compound & space group & system & measured & theory & remark & result \\
\hline
diantimony tritelluride & Cmcm & - & - & rev-vdW-DF2 & - & total magnetic moment per atom 0.00 μ_B/atom \\
Cs₄PdSn₄ & P4₂/nmc & - & - & DFT-PBE & - & heat of formation -0.32 eV atom⁻¹ \\
Si₄As₂Te₃ & P3̄ & - & - & r2SCAN+rVV10 & - & V/N 29.9 Å³ per atom \\
NiZn₂ & P4/mmm & - & - & DFT-r2SCAN & - & heat of formation -0.18 eV atom⁻¹ \\
Ca₃B₂N₄ & Immm & ISPIN = 1 & - & DFT-r2SCAN & - & V/N 13.6 Å³ per atom \\
Na₃AuS₂ & R3̄c & - & - & HSEsol & - & calculated smallest valence-to-conduction band separation at the same k-point 3.84 eV; density 3.99 g/cc; decomposition energy ΔEd (compound minus competing phases) -27 meV atom⁻¹ \\
ScCrBr₆ & P3̄1c & - & - & r2SCAN+rVV10 & - & density 4.21 g/cc; decomposition energy ΔEd (compound minus competing phases) 12 meV atom⁻¹; atomisation energy per atom 3.61 eV atom⁻¹ \\
La3EuO4Se2 & P3m1 & - & - & DFT-r2SCAN & - & density 6.47 g/cc; decomposition energy ΔEd (compound minus competing phases) 12 meV atom⁻¹; atomisation energy per atom 6.27 eV atom⁻¹; density of states at the Fermi energy 0.45 per eV per atom \\
Eu2O2Br & C2/m & - & - & r2SCAN+rVV10 & the magnetic order is undecided & max. atomic moment 6.35 μB; magnetisation μ0M 1.49 T; absolute spin polarisation at the Fermi level 100 %; ferromagnetic stabilization energy relative to the lowest competing magnetic order 2 meV per magnetic atom \\
TbAsS & Pnma & - & - & DFT-PBE & - & V/N 21.1 Å³ per atom \\
half-Heusler TiIrSb & F-43m & - & - & DFT-r2SCAN & - & shear modulus μ 71 GPa; Young's modulus E 188 GPa \\
monoclinic KClO3 & P21/m & - & formation enthalpy = -397.7 kJ/mol (298.15 K, National Bureau of Standards evaluation of thermochemical measurements) & DFT-PBE & - & heat of formation -0.73 eV atom⁻¹ \\
diboron trioxide & Cmcm & ISPIN = 1 & B2O3 (amorphous): Young's modulus = 17.4 GPa (293 K); B2O3 (amorphous, glass): shear modulus = 6.55 GPa (298 K) & r2SCAN+rVV10 & - & shear modulus μ 47.3 GPa; Young's modulus E 112 GPa \\
Ge2As2Te & Cmc21 & - & - & DFT-HSE06 & - & calculated smallest valence-to-conduction band separation at the same k-point 1.06 eV \\
InPBr & P-3m1 & - & - & r2SCAN+rVV10 & - & V/N 29.9 Å³ per atom \\
Li2CoCl4 & Cmmm & - & ordered moment = 2.1 μB (for Co, 1.5 K, zero-field neutron powder diffraction), saturation moment per atom = 0.34 μB (powder, in a saturating field, 2.5 K, SQUID magnetisation at 70 kOe) & r2SCAN+U & - & max. atomic moment 2.68 μB; magnetisation μ0M 0.00 T; ferromagnetic stabilization energy relative to the lowest competing magnetic order -1 meV per magnetic atom \\